formula	symmetry	theory	result	expt.
sodium selenoantimonate (Na₃SbSe₄)	P-43m	r2SCAN+rVV10	bulk modulus (K) 22 GPa; shear modulus of elasticity 5 GPa; modulus of elasticity in tension 13 GPa	-
WCu₂O₄	Fmm2	HSE06	atomic volume 13.3 Å^3/atom	WCu2O4 (P1): volume 12.58 Å³/atom (diffraction)
Be₃K₂SiAs₄	Cm	HSE06	calculated minimum vertical gap between the valence and conduction bands 0.62 eV	-
Bi₄ZnSm₂	P-4m2	r2SCAN+rVV10	E_form -0.66 eV per atom	-